First-principles data

[r2SCAN meta-GGA] HfRhNi4 [F-43m, no. 216]: a-axis lattice constant = 6.672 Å
[r2SCAN meta-GGA] Ir2Co5 [C2/m, no. 12], (001) surface plane, 11.2 Å film: average distance from each atom to its closest neighbor = 2.484 Å, separation of the film's two opposite outermost atomic planes = 10.21 Å, minimum nearest-neighbour distance = 2.385 Å
[HSE06 hybrid DFT] MgPd3Cu2, (10-10) film, about 7 Å thick ({211} on the underlying cubic axes), with Ni for the outermost Cu: electronic density of states near the Fermi level (within about 0.2 eV) = 0.208 states/eV per atom, highest spin moment of any atom = 1.019 μ_B
[vdW-DF2] Pd3PtNi4Sn8 [I4mm]: volume per atom = 21.5 Å3/atom
[HSE06 hybrid DFT] Sc6Al2O [Fm-3m] (remark: doubtful: it includes the strain energy of another functional's geometry): enthalpy of formation = -0.93 eV atom⁻¹
[HSE06 hybrid DFT] Ba8Pd3P [R-3m, no. 166], V_Pd^0, 24-atom cell: electronic density of states near the Fermi level (within about 0.4 eV) = 0.717 states/eV per atom
[r2SCAN meta-GGA] CdZn3S4 [Cm, no. 8], (010) surface plane, 9.6 Å film: CBM depth below vacuum = 3.56 eV
[MACE-MPA-0 (machine-learned potential)] Ca4MgAu [F-43m]: bulk modulus = 27 GPa
[PBE0] RbSe [P31m, no. 157]: computed largest gap near EF = 2.681 eV, computed energy of the lowest unoccupied state relative to the highest occupied state = 2.681 eV
[PET-OMAD-S (machine-learned potential)] BaLa3 [P4/mmm, no. 123], (110) surface plane, 5.2 Å film: surface energy σ = 0.45 J/m²
[r²SCAN+D3(BJ)] CsRbNaAs [P63mc, no. 186] (remark: doubtful: it includes the strain energy of another functional's geometry): Rb2NaAs–Cs2NaAs mixing energy (P63/mmc endmembers as reference) = 6.389 meV atom⁻¹
[OFR2] Pd6Sb2P [P31m, no. 157], V_Pd^0 (11-fold site), 27-atom cell: electronic density of states near the Fermi level (within about 0.4 eV) = 0.509 states/eV per atom
[PET-OMAD-S (machine-learned potential)] BaMgGe [Pnma, no. 62]: volume per atom = 27.4 Å3/atom; vs measured: BaMgGe (P4/nmm): volume 28.42 Å³/atom (diffraction)
[HISS] Hf2Ge [I4/mcm, no. 140], Be_Ge, 25% Be: electronic density of states near the Fermi level (within about 0.4 eV) = 0.545 states/eV per atom
[HISS] CaIn3Bi2 [C2/c], (100) surface, 10.6 Å film: work function = 4.23 eV
[r²SCANh] K3ScCl6 [R-3, no. 148], Pb_Sc, 1 in 4: computed largest gap near EF = 3.077 eV, computed energy of the lowest unoccupied state relative to the highest occupied state = 0.863 eV, total spin magnetic moment of the cell = 1 μ_B, highest spin moment of any atom = 0.233 μ_B